According to derived from a Pourbaix diagram (r2SCAN+U, with tabulated energies of ions and oxides), KMn2O4 (space group P-1) has a largest thermodynamic driving force for aqueous decomposition at pH 0 over the 1.23 to 1.8 V potential window, normalized per Mn atom of 1.78 eV. According to derived from a Pourbaix diagram (r2SCAN+U, with tabulated energies of ions and oxides), TaMnBiO₆ (space group P-31c) has a largest thermodynamic driving force for aqueous decomposition at pH 0 over the 1.23 to 1.8 V potential window, normalized per Mn atom of 0.95 eV.